Calculations on a sheet of TiPI (P3m1) (3 layers) with DFT (r2SCAN) yield a calculated band-gap energy of 0.00 eV. Calculations on α-titanium nitride bromide with hybrid DFT (HSE06) yield a calculated band-gap energy of 1.60 eV. Calculations on MoSSe (P63mc) with optB88-vdW yield a calculated band-gap energy of 0.67 eV. In experiments on MoSSe (P3m1), the optical gap is 1.68 eV (film, 1 layer, photoluminescence). With DFT-PBE, we obtain for HfPdNi₂Ge₂ (P4mm) a calculated band-gap energy of 0.00 eV.